First-principles data

We ran DFT-PBEsol on trigonal SrMg2N2(11-20) surface (P-3m1, trigonal) (3.6 Å thick layer) and found that its calculated Eg (direct) is 0.703 eV.
When alpha-quartz silicon dioxide(0001) surface (P3221, trigonal) (7.3 Å thick layer) is calculated with PBE+D4, the calculated Eg (direct) is 3.908 eV. Experiment gives bulk SiO2 (P42/mnm) an optical gap of 8.75 eV (single crystal, 290 K, optical absorption threshold).